Calculated properties

formula	symmetry	functional	V/N [A^3/atom]	experimental value
ZnNiSnO4	Imma	r2SCAN+U	11.4	-
Mn3Si	Fm-3m	r²SCAN	11.2	volume 11.71 Å³/atom (diffraction)
Ruddlesden–Popper Cs2SnI2Cl2	I4/mmm	r2SCAN+rVV10	41.5	-
SiSeS	Ima2	r2SCAN+rVV10	26.3	-
SrAu2SiS4	I222	r2SCAN+rVV10	23.0	-
Ba2NBr	R-3m	r2SCAN+rVV10	28.8	-
Li2VF6	P42/mnm	r2SCAN+U	10.3	-
Cd2Ge2AsP3	C2	r²SCAN	23.1	-
NaPr2RuO6	P21/c	r²SCAN	13.1	volume 12.89 Å³/atom (diffraction)
CdGaSbSe	R3m	r2SCAN+rVV10	28.4	-
AlSiTe	R-3m	r2SCAN+rVV10	27.1	-
BiCuO3	Pnma	r²SCAN	14.4	-
Ba2NdRuO6	C2/m	r²SCAN	15.4	-
Lu2FeS4	Fd-3m	r²SCAN	22.5	volume 22.54 Å³/atom (diffraction)
Tb3Si2O6Cl5	C2/m	r²SCAN	19.6	-
Ba2PrSbO6	R-3	r²SCAN	16.0	-
Sr7H12Br2	P-6	r²SCAN	16.7	-
Ba(XeF2)5(AsF6)2	Fmmm	r²SCAN	18.4	-
ScOI	C2/m	r2SCAN+rVV10	22.3	-
Ni3S2	Cmcm	r²SCAN	12.2	Ni3S2 (R32): volume 13.60 Å³/atom (diffraction)
In15SnO24	C2	r²SCAN	13.2	-
Eu2HoTaO6	P21/c	r²SCAN	13.8	-
Ag2HgSnTe3S	Cm	r2SCAN+rVV10	30.6	-
scrutinyite (PbO2)	-	r²SCAN	13.7	volume 13.49 Å³/atom (diffraction)